C10H14N4NiO10 (P-1): theory against experiment

Volume
- experiment: 9.80 Å³/atom (296 K, diffraction)
- calculated, rVV10: 9.389 Å³/atom